vdW-DF-cx predicts that C15 NaPt2 (remark: without LO-TO splitting) has an ω_max(Γ) of 241 cm⁻¹. PET-MAD-S 1.6 (machine-learned potential) predicts that GaAlAs2 (space group P3m1) (remark: without LO-TO splitting) has an ω_max(Γ) of 379 cm⁻¹. In the lab, unstrained Co9S8 (Fm-3m) shows a volume of 14.39 Å³/atom (diffraction). DFT-PBE predicts that cobalt pentlandite (Co9S8) (biaxial ε_∥ = +1.5%, (001) plane) has an atomic volume of 14.1 Å^3/atom. DFT-PBE predicts that Ge2O3 (space group Cmcm) (remark: doubtful: it includes the strain energy of another functional's geometry) has an E_f of -1.29 eV/atom. DFT-PBEsol gives RbMg4ScAs4 (space group P2/m) a lowest q = 0 optical phonon frequency ν_opt (minus sign if imaginary) of 37.67 cm⁻¹. DFT-PBEsol predicts that GaTa (space group Cmmm) has a lowest q = 0 optical phonon frequency ν_opt (minus sign if imaginary) of 46.12 cm⁻¹. RPBE gives Ba2LiScO4 (space group P4/mmm) (biaxial ε_∥ = +1%, (001) plane) an orientationally averaged effective hole mass (harmonic average) of 0.996 m_0. DFT-PBE gives MoAl2 (space group I41/amd) (remark: doubtful: the average over energy may be far from the value at the Fermi level itself, and can even change the other way) an electronic DOS in a window of about ±0.4 eV centered on the Fermi energy of 0.787 states/eV per atom. r2SCAN+D3(BJ) predicts that NbMo3S8 (space group Pmm2) (biaxial ε_∥ = +1.2%, (010) plane) has an a of 3.253 Å, a lattice constant b of 12.12 Å, a c-axis length of 5.638 Å, a density of 4.762 g cm⁻³, a mean distance to the closest neighbouring atom of 2.418 Å and a shortest bond length from S to its first coordination sphere of 2.410 Å. DFT-r2SCAN predicts that HgGa5 (space group P-6m2) has an atomic volume of 19.6 Å^3/atom. DFT-r2SCAN predicts that InGa2P3 (space group Cm) (+2.25% [100] uniaxial strain, lateral dimensions fixed) has an orientationally averaged effective hole mass (harmonic average) of 0.269 m_0. Measurements on unstrained H3Cu2O3Cl (paratacamite, R-3m) find a density of 3.74 g/cm³. Measurements on unstrained H3Cu2O3Cl (R-3m) find a = 6.827, c = 14.041 Å (diffraction). DFT-r2SCAN gives H3Cu2O3Cl (space group R-3m) (biaxial ε_∥ = +2.4%, (10-10) plane) a c-axis length of 14.08 Å, a density of 3.715 g cm⁻³, a mean distance to the closest neighbouring atom of 1.326 Å, a shortest bond length from Cu to its first coordination sphere of 1.932 Å, a longest Cu bond length in the first coordination shell of 2.455 Å and a relative change in the (10-10) interplanar spacing of -3.644 %. DFT (LDA) predicts that Au3TaS2Te2 (space group Cmm2) has a calculated band gap of 0.61 eV. Measurements on ZnS (β, F-43m) find a band gap of 3.54 eV (300 K). DFT-r2SCAN predicts that 15R-ZnS (space group R3m) has a calculated direct gap E_g,dir of 2.748 eV. DFT-PBEsol gives Co2Ni2SiGe (space group Pm) (uniaxially strained by -0.75% along [001]) an a of 4.956 Å, a lattice constant b of 3.720 Å, a c-axis length of 7.042 Å, a density of 8.594 g cm⁻³, a mean distance to the closest neighbouring atom of 2.302 Å and a shortest bond length from Co to its first coordination sphere of 2.228 Å. DFT-PBEsol predicts that WMoO6 (space group P4cc) ((001) in-plane biaxial strain of -2.25%, no out-of-plane cell relaxation) has a strain energy E_s of 8.551 meV/atom and a direction-averaged in-plane stress σ_ip (positive for tension) of -4.649 GPa. PET-OMat-S (machine-learned potential) predicts that YScAlN3 (space group P3m1) has a compression modulus of 186 GPa. SCAN predicts that a sheet of GeBi2Se2Te2 has a calculated band gap of 0.87 eV. SevenNet-0 (machine-learned potential) gives ScAlN2 (space group P4/mmm) (+4.5% shear, axes [100] and [001]) a strain energy E_s of 9.695 meV/atom and a shearing stress of 6.860 GPa. WC gives hafnium zirconate (space group Pc) (remark: doubtful: it includes the strain energy of another functional's geometry) an E_f of -3.67 eV/atom. DFT-PBEsol predicts that TaTiRu2Rh2Co2 (space group Pmmm) (biaxial ε_∥ = -2.4%, (001) plane) has an electronic DOS in a window of about ±0.2 eV centered on the Fermi energy of 1.077 states/eV per atom, a strain energy E_s of 19.37 meV/atom and a direction-averaged in-plane stress σ_ip (positive for tension) of -9.855 GPa. GFN1-xTB (tight binding) gives Mo3WSe8 (space group Imm2) a calculated direct gap E_g,dir of 1.239 eV. PET-MAD-S 1.6 (machine-learned potential) gives Zr5CN4 (space group R-3m) a compression modulus of 214 GPa. Experiment gives unstrained TiN (cubic, Fm-3m) a density of 5.4 g/cm³ (293 K). DFT-PBEsol gives osbornite (titanium(III) nitride) (biaxial ε_∥ = +2%, (110) plane) a density of 5.380 g cm⁻³, a mean distance to the closest neighbouring atom of 2.111 Å, a shortest bond length from N to its first coordination sphere of 2.111 Å, a longest N bond length in the first coordination shell of 2.144 Å and a relative change in the (110) interplanar spacing of -1.169 %.